First-principles data

- Rb2PdSe6 [P-4, tetragonal]: r²SCAN+rVV10 cell volume per atom 30.2 Å³ per atom
- RbLiGd2O4 [Cmcm]: PBE cell volume per atom 15.5 Å³ per atom
- Rb2Mn3Se4 [Ibam]: r2SCAN cell volume per atom 27.9 Å³ per atom
- CaLaMnO4 [I4mm, tetragonal]: r²SCAN+U cell volume per atom 12.9 Å³ per atom
- Y2PtSn [P21/m]: r2SCAN cell volume per atom 25.1 Å³ per atom
- Na2OsTaO6 [C2/m, monoclinic]: r2SCAN cell volume per atom 11.5 Å³ per atom
- Rb2ZrBr4Cl2 [I4/mmm, tetragonal]: r²SCAN+rVV10 cell volume per atom 31.5 Å³ per atom
- Sn5Sb2Te8 [P-3m1, trigonal]: r²SCAN+rVV10 cell volume per atom 32.0 Å³ per atom
- CuF4 [Cmce, orthorhombic]: r2SCAN cell volume per atom 11.8 Å³ per atom
- CeSnF7 [P21]: r²SCAN+U cell volume per atom 16.5 Å³ per atom
- Ni4TeO8 [C2/m, monoclinic]: r²SCAN+U cell volume per atom 11.0 Å³ per atom
- GdO(OH) [P212121, orthorhombic]: r2SCAN cell volume per atom 11.2 Å³ per atom
- RbCuH2 [Fd-3m]: r2SCAN cell volume per atom 14.6 Å³ per atom
- CsLuZn3Te5 [R3m, rhombohedral]: r2SCAN cell volume per atom 32.5 Å³ per atom
- Ca2Fe7O11 [P-1, triclinic]: r²SCAN+U cell volume per atom 10.6 Å³ per atom
- V2FePt3 [P2/c]: r2SCAN cell volume per atom 14.2 Å³ per atom
- Cs2AgF4 [Cmce, orthorhombic]: r²SCAN+rVV10 cell volume per atom 20.6 Å³ per atom [experiment: Cs2AgF4 (I4/mmm): volume = 21.27 Å³/atom (diffraction)]
- SrTiF6 [R-3, rhombohedral]: r2SCAN cell volume per atom 19.0 Å³ per atom
- RbLu2AuO4 [P-3m1, trigonal]: HSE06 cell volume per atom 16.1 Å³ per atom
- ScCrP [Pnma, orthorhombic]: r2SCAN cell volume per atom 15.4 Å³ per atom
- pyrite-type RuS2 [Pa-3]: PBE cell volume per atom 15.0 Å³ per atom [experiment: volume = 14.72 Å³/atom (diffraction)]
- BaSrO2 [R-3m, rhombohedral]: r²SCAN+rVV10 cell volume per atom 18.9 Å³ per atom
- VO [Amm2, orthorhombic]: r²SCAN+U+rVV10 cell volume per atom 9.9 Å³ per atom [experiment: VO (Fm-3m): volume = 8.57 Å³/atom (diffraction)]
- V5OsSi2 [P-4m2]: r2SCAN cell volume per atom 12.7 Å³ per atom